Computed values

compound	space group	system	theory	remark	result	experiment
Cu3Se2	R32	+1.2% biaxial strain in the (0001) plane	OFR2	-	density of states within about 0.2 eV of the Fermi energy 0.828 states/eV per atom	-
cubic Co4 Mn1 Ti1	#216	+3% (001) biaxial strain	LDA	-	cell volume per atom 11.6 A^3/atom	-
tetragonal Cr1 Pd1 Pt1 Rh1	#99	-3% (100) biaxial strain	HSE06	-	net magnetization 0.00 μB per atom	-
orthorhombic C1 Hf3 N2 Nb1	#44	under uniaxial strain of +0.5% in the [001] direction	optB88-vdW	-	density of states within about 0.2 eV of the Fermi energy 0.444 states/eV per atom	-
NaAg2InCl6	R3	-	PBEsol	without LO-TO splitting	top zone-centre optical mode 266 cm-1	-
cubic Li1 O6 Ra2 Re1	#225	-	HSE06	-	calculated band gap E_g 3.22 eV	-
C28H22O2S4	P21/c	at 1.5 GPa	HLE17	-	electron effective mass m* 2.70 m_e	-
BaSrPt2Pb6	Amm2	-	r2SCAN+SOC	-	density of states within about 0.2 eV of the Fermi energy 0.340 states/eV per atom	-
orthorhombic Co1 Pd4 Ru1 Si3	#38	-	HSE06	-	density of states within about 0.2 eV of the Fermi energy 0.390 states/eV per atom	-
orthorhombic C2 N2 S3	#62	using the C2N2Se3 cell parameters	MS-PBEl	doubtful	reciprocal of the direction-averaged inverse hole effective mass 2.508 m_e	-
VRe	P21/m	-	HSE06	-	density of states within about 0.2 eV of the Fermi energy 0.402 states/eV per atom; average v_F 6.445 10⁵ m/s	-
GeSiC	I-4m2	+3% biaxial strain in the (001) plane	vdW-DF-C09	-	calculated band gap E_g 0.00 eV	-
cubic carbon disulphide (CS2)	#205	-	HISS	-	electron effective mass m* 1.83 m_e	-
Co4Ni4N	I4/mmm	+1.2% uniaxial strain along [001]	PBEsol	-	cell length a 4.969 angstrom; lattice constant c 7.283 angstrom; mass per unit volume 8.948 g/cm^3; mean distance to the closest neighbouring atom 1.988 angstrom; minimum first-shell coordination distance d_min of Ni 1.878 angstrom; longest Ni–X distance (X = first-shell neighbor) 2.531 angstrom	-
tetragonal Br4 Cs1 F2 K1 V1	#119	using the CsRbVF2Br4 cell parameters	r2SCAN	-	net magnetization 0.11 μB per atom	-
triclinic C4H4O2	#2	under 2 GPa pressure	HSE06+D3	-	cell length a 4.798 angstrom; unit-cell parameter b 6.523 angstrom; lattice constant c 6.730 angstrom; mass per unit volume 1.556 g/cm^3; mean distance to the closest neighbouring atom 1.127 angstrom; minimum first-shell coordination distance d_min of O 1.016 angstrom	C4H4O2 (P-1): a = 5.016, b = 6.926, c = 7.084 Å (single crystal, 118 K, single-crystal X-ray diffraction, on the paper's own axes)